| Formula | Space group | Theory | Mean atomic volume [A^3/atom] | lab value |
|---|---|---|---|---|
| Ir3Co | I4/mmm, tetragonal | PBEsol | 13 | - |
| SnGa2Te | I-42d, tetragonal | r2SCAN+rVV10 | 29 | - |
| cubic cesium lead bromide | - | r2SCAN | 42 | volume = 40.45 Å³/atom (diffraction) |
| CdMoTi2 | P4/mmm, tetragonal | r2SCAN | 17 | - |